Task: estimate the PBE+D3(BJ) result for Bi6TeSe5 (space group P3m1).
Answer: lattice constant a 4.248 Å and lattice constant c 22.87 Å

Q: What does DFT-PBEsol give for TiV3O8 (space group P2/m)?
A: The lattice constant a is 4.553 Å, the lattice constant b is 2.843 Å, the lattice constant c is 9.127 Å, the density is 4.620 g/cm³, the mean distance to the nearest neighbour is 1.903 Å and the β of the conventional cell is 90.33 °.

Task: estimate the DFT-PBEsol result for VGaSb (space group P3112).
Answer: lattice constant a 4.989 Å, lattice constant c 6.941 Å, density 8.070 g/cm³, mean distance to the nearest neighbour 2.715 Å and shortest distance between two atoms 2.705 Å

Task: estimate the DFT-PBE result for a lead-on-sodium substitution (Pb_Na) (site 1 of 4) in Na6Cl5Br (space group P2/m, monoclinic) (1 out of 12).
Answer: lattice constant a 5.780 Å, lattice constant b 5.762 Å, lattice constant c 9.569 Å, mean distance from the doped site to its 6 nearest neighbours 3.134 Å and change in volume per atom 5.328 %

Task: estimate the rev-vdW-DF2 result for a sulfur-on-selenium substitution (S_Se) in SbSeI (space group P2_1/c, monoclinic) (1 out of 12).
Answer: lattice constant a 4.139 Å, lattice constant b 10.49 Å, lattice constant c 8.715 Å, mean distance from the doped site to its 3 nearest neighbours 2.650 Å and change in volume per atom -0.457 %

Q: What does DFT-PBEsol give for LuScNi2Sb2 (space group R3m, rhombohedral)?
A: The lattice constant a is 4.320 Å, the lattice constant c is 21.20 Å, the density is 8.448 g/cm³, the mean distance to the nearest neighbour is 2.612 Å and the shortest distance between two atoms is 2.584 Å.

Q: What does DFT-PBEsol give for In substituting for Cd (site 2 of 2) in CdZn2S3 (space group P3m1) (1 in 6)?
A: The lattice constant a is 3.880 Å, the lattice constant c is 19.45 Å, the mean distance from the doped site to its 4 nearest neighbours is 2.538 Å and the change in volume per atom is 0.974 %.

Task: estimate the DFT-PBEsol result for ZrN (space group P6_3/mmc, hexagonal).
Answer: lattice constant a 3.169 Å, lattice constant c 5.648 Å, density 7.113 g/cm³, mean distance to the nearest neighbour 2.311 Å and shortest distance between two atoms 2.311 Å
In experiments on ZrN (Fm-3m), the density is 7.32 g/cm³ (theoretical density).

Q: What does DFT-PBE give for Zn substituting for Ga in InGaAl2O6 (space group R3) (1 in 4)?
A: The lattice constant a is 5.096 Å, the lattice constant c is 13.59 Å, the mean distance from the doped site to its 6 nearest neighbours is 2.120 Å and the change in volume per atom is 0.621 %.

Task: estimate the DFT-PBEsol result for a copper-on-magnesium substitution (Cu_Mg) in MgCd3S4 (space group R3m, rhombohedral) (1 out of 4).
Answer: lattice constant a 4.080 Å, lattice constant c 39.76 Å, mean distance from the doped site to its 4 nearest neighbours 2.324 Å and change in volume per atom -1.571 %

Q: What does DFT-PBEsol give for an indium-on-cobalt substitution (In_Co) in rutile-type CoF2 (1 out of 8)?
A: The lattice constant a is 4.712 Å, the lattice constant c is 3.205 Å, the mean distance from the doped site to its 6 nearest neighbours is 2.088 Å and the change in volume per atom is 3.814 %.

Task: estimate the DFT-PBEsol result for a selenium-on-antimony substitution (Se_Sb) (site 2 of 4) in Ga3Al2AsSb4 (space group Imm2, orthorhombic) (12.5% Se-doped).
Answer: lattice constant a 4.279 Å, lattice constant b 4.277 Å, lattice constant c 29.89 Å, mean distance from the doped site to its 4 nearest neighbours 2.580 Å and change in volume per atom -1.092 %

Task: estimate the DFT (LDA) result for cuprite-type Ag2O.
Answer: lattice constant a 4.639 Å
In experiments on it, a = 4.74 Å (C3 (cuprite type), diffraction).

Task: estimate the DFT-PBEsol result for a sheet of LaTe3.
Answer: lattice constant a 4.000 Å, lattice constant b 6.312 Å and height between the outermost atoms 7.571 Å

Q: What does DFT-PBEsol give for CaZrPt6B (space group P4mm, tetragonal)?
A: The lattice constant a is 3.986 Å and the lattice constant c is 8.856 Å.

Q: What does DFT-r2SCAN give for Sr2HfSnO6 (space group C2/m, monoclinic)?
A: The lattice constant a is 9.942 Å, the lattice constant b is 5.755 Å, the lattice constant c is 5.780 Å and the β of the conventional cell is 125.5 °.

Task: estimate the DFT-PBE result for Al substituting for Cd in CaAl2Si2-type BaCd2As2 (space group P-3m1) (25% Al).
Answer: lattice constant a 4.611 Å, lattice constant c 7.565 Å, mean distance from the doped site to its 4 nearest neighbours 2.710 Å and change in volume per atom -1.527 %

Q: What does PBE+D3(BJ) give for a gallium-on-tin substitution (Ga_Sn) in romarchite (SnO) ((001)-oriented, in-plane biaxial strain of -0.75%, 1 of 16 sites doped)?
A: The lattice constant a is 3.808 Å, the lattice constant c is 4.719 Å, the mean distance from the doped site to its 4 nearest neighbours is 2.166 Å and the change in volume per atom is -1.265 %.

Q: What does DFT-PBE give for Fe3CoPt5Ni3 (space group P2/m, monoclinic)?
A: The lattice constant a is 5.321 Å, the lattice constant b is 3.787 Å and the lattice constant c is 8.282 Å.

Task: estimate the DFT-r2SCAN result for Ti substituting for Ta in K3TaO8 (space group I-42m) (1 in 4).
Answer: lattice constant a 6.807 Å, lattice constant c 7.742 Å, mean distance from the doped site to its 8 nearest neighbours 1.994 Å and change in volume per atom -0.472 %

Task: estimate the DFT-PBEsol result for a sulfur-on-selenium substitution (S_Se) in La2O2Se (space group P-3m1, trigonal) (1 out of 6).
Answer: lattice constant a 4.046 Å, lattice constant c 7.061 Å, mean distance from the doped site to its 6 nearest neighbours 3.058 Å and change in volume per atom -0.737 %

Q: What does rev-vdW-DF2 give for Sn3S2Se4 (space group P-3m1, trigonal)?
A: The lattice constant a is 3.806 Å and the lattice constant c is 18.06 Å.

Q: What does DFT-PBEsol give for GaB2As3 (space group Cmc21)?
A: The lattice constant a is 10.71 Å, the lattice constant b is 6.190 Å, the lattice constant c is 5.869 Å, the density is 5.395 g/cm³, the mean distance to the nearest neighbour is 2.139 Å and the shortest distance between two atoms is 2.083 Å.

Q: What does DFT-r2SCAN give for LiSb (space group P4/mmm, tetragonal)?
A: The lattice constant a is 3.162 Å and the lattice constant c is 4.323 Å.

Q: What does DFT-PBEsol give for Si3C2Ge (space group I-4m2)?
A: The lattice constant a is 3.255 Å, the lattice constant c is 14.84 Å, the density is 3.820 g/cm³, the mean distance to the nearest neighbour is 1.987 Å and the shortest distance between two atoms is 1.918 Å.

Q: What does DFT-PBEsol give for RbYCdAs2 (space group Cmc2_1, orthorhombic)?
A: The lattice constant a is 4.130 Å, the lattice constant b is 14.96 Å, the lattice constant c is 8.610 Å, the density is 5.454 g/cm³, the mean distance to the nearest neighbour is 2.880 Å and the shortest distance between two atoms is 2.752 Å.

Task: estimate the DFT-PBE result for Au3Zn (space group Cmce).
Answer: lattice constant a 16.94 Å, lattice constant b 5.691 Å and lattice constant c 5.677 Å
Experimentally, Au3Zn (Cmce) has a = 16.65, b = 5.585, c = 5.594 Å (diffraction, on the paper's own axes).

Task: estimate the DFT-PBEsol result for B1 LaTe.
Answer: lattice constant a 6.391 Å, density 6.783 g/cm³, mean distance to the nearest neighbour 3.195 Å and mean distance from La to its 6 nearest neighbours 3.195 Å
Experiment gives LaTe (Fm-3m) a = 6.41 Å (rock-salt) and a density of 6.68 g/cm³ (cubic, theoretical density).

Task: estimate the DFT-PBEsol result for ScAlCTe (space group R3m, rhombohedral).
Answer: lattice constant a 3.799 Å, lattice constant c 20.52 Å, density 4.109 g/cm³, mean distance to the nearest neighbour 2.167 Å and shortest distance between two atoms 1.888 Å

Task: estimate the DFT-PBEsol result for an aluminum-on-silicon substitution (Al_Si) in SiGe (space group Pmma, orthorhombic) (1 out of 16).
Answer: lattice constant a 3.936 Å, lattice constant b 3.943 Å, lattice constant c 5.569 Å, mean distance from the doped site to its 4 nearest neighbours 2.444 Å and change in volume per atom 0.769 %

Q: What does DFT-PBEsol give for B substituting for C (site 5 of 5) in TaSi4C5 (space group R3m) (20% B)?
A: The lattice constant a is 3.159 Å, the lattice constant c is 40.00 Å, the mean distance from the doped site to its 4 nearest neighbours is 1.989 Å and the change in volume per atom is 4.101 %.

Q: What does DFT-r2SCAN give for Zn2SeTe (space group P3m1)?
A: The lattice constant a is 4.163 Å and the lattice constant c is 6.836 Å.